Calculated properties

Q: What does r2SCAN meta-GGA give for CrN (chromium nitride) in P6_3/mmc, no. 194 (remark: without LO-TO splitting)?
A: The highest zone-center phonon frequency is 661 cm-1.
Experimentally, CrN (Fm-3m) has a highest zone-centre phonon of 403 cm⁻¹ (film, 300 K, far-infrared ellipsometry).

Q: What does r2SCAN+U give for manaksite (KNaMnSi4O10) (remark: without LO-TO splitting)?
A: The highest zone-center phonon frequency is 1138 cm-1.

Task: estimate the r2SCAN meta-GGA result for Ag2P2O7 in C2/c, no. 15 (remark: without LO-TO splitting).
Answer: highest zone-center phonon frequency 1137 cm-1

Task: estimate the r2SCAN meta-GGA result for ZnH2C4O4 in C2/c, no. 15 (remark: without LO-TO splitting).
Answer: highest zone-center phonon frequency 3201 cm-1